{"compound": "C4H12F4O2Se2Sn2", "space_group": "P-1", "system": "uniaxial [100] strain of -1.2%", "method": "HSE06+D3", "volume [Å³ per atom]": 12.2}
{"compound": "BaSrPbF6", "space_group": "Imm2", "system": "+1% uniaxial strain along [100]", "method": "hybrid DFT (HSE06)", "volume [Å³ per atom]": 18.0}
{"compound": "Ge7S5Se2", "space_group": "C2/m", "method": "MACE-MPA-0 (machine-learned potential)", "volume [Å³ per atom]": 21.0}
{"compound": "S3Y2", "space_group": "P-3m1", "experiment": "S3Y2 (P21/m): volume = 23.57 Å³/atom (293 K, diffraction)", "method": "LDA+SOC", "volume [Å³ per atom]": 22.0}
{"compound": "PtSe2", "space_group": "Pnnm", "experiment": "PtSe2 (P-3m1): volume = 20.18 Å³/atom (diffraction)", "method": "DFT (PBEsol)", "volume [Å³ per atom]": 20.5}
{"compound": "Sr2CuF6", "space_group": "Cmce", "system": "+0.5% uniaxial strain along [100]", "experiment": "unstrained Sr2CuF6 (Cmce): volume = 14.88 Å³/atom (diffraction)", "method": "PET-OMat-S (machine-learned potential)", "volume [Å³ per atom]": 15.5}
{"compound": "AlCuPd2", "space_group": "Fm-3m", "method": "DFT (r2SCAN)", "volume [Å³ per atom]": 13.6}
{"compound": "AuCa8Pd5Zn2", "space_group": "Fmm2", "system": "Fmm2 chemical order, 17% hetero-pairs", "method": "SevenNet-l3i5 (machine-learned potential)", "volume [Å³ per atom]": 24.8}
{"compound": "Ge2Mn2U", "space_group": "I4/mmm", "experiment": "volume = 17.12 Å³/atom (diffraction)", "method": "HISS", "remark": "doubtful", "volume [Å³ per atom]": 19.9}
{"compound": "CuNiZr4", "space_group": "I422", "method": "SevenNet-l3i5 (machine-learned potential)", "volume [Å³ per atom]": 18.9}
{"compound": "Cu5Ni5PtW", "space_group": "Cm", "system": "pressurized to 10 GPa", "method": "EAM (force field)", "volume [Å³ per atom]": 11.1}
{"compound": "Al3CoNi2", "space_group": "P3m1", "method": "HSE03", "volume [Å³ per atom]": 13.0}
{"compound": "Hf4RhRu", "space_group": "P4/mmm", "method": "WC", "volume [Å³ per atom]": 18.1}
{"compound": "CdLi2Si", "space_group": "Fm-3m", "method": "DFT (PBEsol)", "volume [Å³ per atom]": 15.3}
{"compound": "BaCd2", "space_group": "Imma", "method": "DFT (r2SCAN)", "volume [Å³ per atom]": 31.8}
{"compound": "C5H10CdN4O4S2", "space_group": "P2_12_12_1", "system": "pressurized to 4 GPa", "method": "r2SCAN+D4", "volume [Å³ per atom]": 9.5}